Computed values

* orthorhombic W₂PdB₂ (Immm, No. 71): r2SCAN meta-GGA bulk elastic modulus 311 GPa
* cubic aluminum arsenide: DFT (PBEsol) calculated minimum direct band gap 1.883 eV; vs experiment: smallest direct gap = 3.02 eV (300 K)
* tetragonal In₂AlP₃ (I4̄m2, No. 119): DFT-LDA volume 23.1 Å^3/atom
* delafossite CuInO2 (R-3m): DFT (PBEsol) ΔE_f -1.19 eV atom⁻¹
* trigonal MgCdS₂ (P3m1, No. 156): PET-OMAD-S (machine-learned potential) (remark: without LO-TO splitting) ω_max(Γ) 325 1/cm
* wurtzite boron nitride: DFT (PBEsol) θ_D^el 1905 K; vs experiment: Debye temperature = 1460 K (w-BN (wurtzite))
* B2 MgAg (Pm3̄m, No. 221): DFT (PBE) mean density of states in a window of roughly ±0.2 eV centred on E_F 0.288 states/eV per atom, ⟨v_F⟩ 12.63 10⁵ m/s, modulus of rigidity (Hill average) 28.74 GPa, VRH-averaged elastic modulus E 75.02 GPa, elastic stiffness coefficient c11 81.25 GPa, elastic stiffness coefficient c12 55.65 GPa; vs experiment: C11 = 83.8 GPa (beta', single crystal, 300 K), C12 = 56.35 GPa (single crystal, 300 K, ultrasonic pulse-echo)
* cubic niobium carbide: WC mean density of states in a window of roughly ±0.2 eV centred on E_F 0.361 states/eV per atom, ⟨v_F⟩ 8.161 10⁵ m/s
* cubic lithium antimonide, +1.6% uniaxial deformation along [110]: PBEsol+D3 hole effective mass (harmonic mean over directions) 0.268 mₑ, strain energy 0.935 meV/atom, stress along the uniaxial loading direction (positive for tension) 1.157 GPa
* wurtzite indium nitride, P = 15 GPa: MACE-MPA-0 (machine-learned potential) volume 14.6 Å^3/atom; vs experiment: InN (P63mc) at ambient pressure: volume = 15.39 Å³/atom (diffraction)
* rock-salt CsF (Fm-3m), at 2 GPa: DFT (PBEsol) bulk elastic modulus 36 GPa; vs experiment: CsF (Fm-3m) at ambient pressure: bulk modulus = 25 GPa (295 K, average of room-temperature measurements in Landolt-Börnstein)
* chalcopyrite silver gallium telluride: DFT (PBE) volume 31.5 Å^3/atom; vs experiment: volume = 29.51 Å³/atom (diffraction)
* tetragonal platinum(II) sulfide, -1.5% uniaxial deformation along [001]: DFT (PBEsol) volume 18.3 Å^3/atom; vs experiment: unstrained PtS (P42/mmc): volume = 18.36 Å³/atom (diffraction)
* trigonal HfW₃Al₂C₂ (P3m1, No. 156): DFT (PBEsol) calculated band gap E_g 0.00 eV
* A15 Mo₃Al: MACE-MPA-0 (machine-learned potential) volume 15.3 Å^3/atom
* cubic zinc oxide (ZnO) (F4̄3m, No. 216), +2% [001] uniaxial strain, lateral dimensions fixed: GW (G0W0 from PBE) calculated band gap E_g 1.73 eV; vs experiment: unstrained ZnO (zinc blende, F-43m): band gap = 3.27 eV
* moissanite-6H (silicon carbide), +0.8% uniaxial deformation along [0001]: PET-OMAD-S (machine-learned potential) strain energy 1.067 meV/atom, stress along the uniaxial loading direction (positive for tension) 4.062 GPa
* hexagonal PtAl₃ (P6̄m2, No. 187): vdW-DF2 (remark: doubtful) mean density of states in a window of roughly ±0.2 eV centred on E_F 0.391 states/eV per atom
* trigonal BeCdSSe (P3m1, No. 156), (0001)-plane biaxial strain: -0.75%: DFT-LDA m_e* 0.13 mₑ
* hexagonal diamond Si (P63/mmc): HSE06 hybrid DFT calculated minimum direct band gap 1.722 eV; vs experiment: Si (Fd-3m): smallest direct gap = 3.3 eV (298 K)
* CuInTe2 (I-42d), at 1.5 GPa: DFT-LDA calculated band gap E_g 0.18 eV; vs experiment: CuInTe2 (I-42d) at ambient pressure: band gap = 0.98 eV
* body-centered tetragonal indium, P = 2 GPa: PW91 basal-plane ρλ 6.952 10⁻¹⁶ Ω m², c-axis resistivity–mean free path product 7.641 10⁻¹⁶ Ω m²
* B1 barium oxide: GLLB-SC calculated minimum direct band gap 4.430 eV; vs experiment: smallest direct gap = 3.98 eV (NaCl type, single crystal, 2 K, direct gap at X point)
* cubic CdZn (Fd3̄m, No. 227): DFT (PBEsol) volume 18.2 Å^3/atom